DFT results

Compound	Symmetry	System	Theory	Remark	Result	lab value
α-tantalum hemicarbide	-	neutral V_Ta, Ta-rich limit, 27-atom supercell	MACE-MPA-0 (machine-learned potential)	-	defect formation energy 4.40 eV	-
Al8P3As2Sb3	#6	-	GGA-PBEsol	-	hole mass (harmonic mean over directions) 0.249 m_e	-
SnGe2S6	#5	-	MS2	doubtful: it includes the strain energy of another functional's geometry	energy of formation -0.34 eV/atom	-
ferroelectric lithium niobate	-	-	GGA-PBE	-	volume 10.9 Å³/atom	volume 10.62 Å³/atom (293 K, diffraction)
TiSiN2O	#9	-	MACE-MPA-0+D3(BJ) (machine-learned potential)	doubtful: it relaxed to a cell whose proportions differ from the given one's by over 8%	volume 13.4 Å³/atom	-
TaW2MoN4(11-20) slab	#156	slab thickness = 7.2 Å	GGA-PBE	-	mean distance to the nearest neighbour 2.108 Å; distance between the film's outermost nuclei 5.596 Å; shortest distance between two atoms 2.035 Å	-
LaSc2S4I	P4/mmm	neutral S vacancy, 32-atom cell, from the pure elements	GGA-PBEsol	-	defect formation energy 3.00 eV	-
Hg5Se2Te3(100) slab	#5	slab thickness = 5.1 Å	revPBE	doubtful: the cells may differ in a second way, such as a distortion that only some of them made, so their differences needn't come from the stated change	calculated smallest direct gap 1.642 eV	-
TiMo(010) slab	#65	slab thickness = 9.3 Å	WC	-	density of states within about 0.2 eV of the Fermi level 1.194 states/eV per atom	-
SnSiO4(010) slab	#65	slab thickness = 9.8 Å	HSE06@PBE	-	ionization energy 8.33 eV	-
In2AlGaSe2Te2	#6	-	r2SCAN+D3(BJ)	doubtful	mean electron mass 0.12 m_e	-
TiAs	P63/mmc	(11-20) surface, 7.2 Å film	GGA-PBE	-	calculated band gap 0.00 eV	-